At the rev-vdW-DF2 level, B4LiSn2 [No. 38] (using the LiSn2C4 cell parameters) (remark: doubtful) shows a density of states within about 0.2 eV of the Fermi level of 0.400 states/eV per atom.
At the LDA level, HgMgS5Zn3 [No. 160] shows a volume of 20 Å³ per atom.
At the r2SCAN level, IrLaSi3 [No. 107] (-2.25% biaxial strain parallel to (110), zero out-of-plane strain) shows a calculated band gap of 0.0 eV. In the lab, unstrained IrLaSi3 (I4mm) shows a band gap of 0 eV (a metal, no gap).
At the PBEsol level, zinc-blende AlAs [F-43m] (+6.75% shear strain between [110] and [001]) (remark: without LO-TO splitting) shows a highest zone-center phonon of 359 cm⁻¹. As measured, unstrained AlAs (zinc blende, F-43m) has a highest zone-centre phonon of 363 cm⁻¹ (Raman).
At the PBEsol level, GeTiO3 [Pm-3m] shows a lowest optical phonon at the zone centre (negative if imaginary) of -242.5 cm⁻¹, a mean electronic relative permittivity of 9.740, a long-wavelength refractive index (mean over directions) of 3.121 and a birefringence (extraordinary less ordinary index) of 0.000.
At the PBEsol level, HfZrRe2Si2 [Amm2] (-2.25% uniaxial strain along [100], other dimensions held) shows a density of states within about 0.4 eV of the Fermi level of 0.249 states/eV per atom.
At the RPBE level, AlCGaO [No. 156] (at 5 GPa) (remark: doubtful: the average over energy may be far from the value at the Fermi level itself, and can even change the other way) shows a density of states within about 0.2 eV of the Fermi level of 0.115 states/eV per atom.
At the PBEsol level, CoGe2Ni3Si2 [No. 99] shows a lattice constant a of 4.481 Å, a lattice constant c of 4.756 Å, a density of 7.590 g/cm³ and a mean distance to the nearest neighbour of 2.351 Å.
At the PBEsol level, Sn2Ge3S2Te3 [Cm] (-1.6% uniaxial strain along [010]) shows an energy relative to the unstrained cell of 1.448 meV/atom and a uniaxial stress, positive in tension of -1.093 GPa.
At the PBEsol level, a sheet of As2Te3 (uniaxial Δa/a0 = +0.75%, with a the shortest lattice vector) shows an ionization energy of 4.8 eV.
At the PBEsol level, 2H delafossite AgAlO2 (+4.5% biaxial strain parallel to (0001), zero out-of-plane strain) shows a static dielectric constant of 11.
According to PBE, Ge3N2P2 [Pm] (+1% biaxial strain in the (001) plane) has a longest distance from P to its first shell of neighbours of 2.650 Å and a strain normal to the (001) plane of -0.972 %.